BaAu2F8 (I-4): theory against experiment

Volume
- calculated, r²SCAN: 16.35 Å³/atom
- measured: 16.55 Å³/atom (diffraction)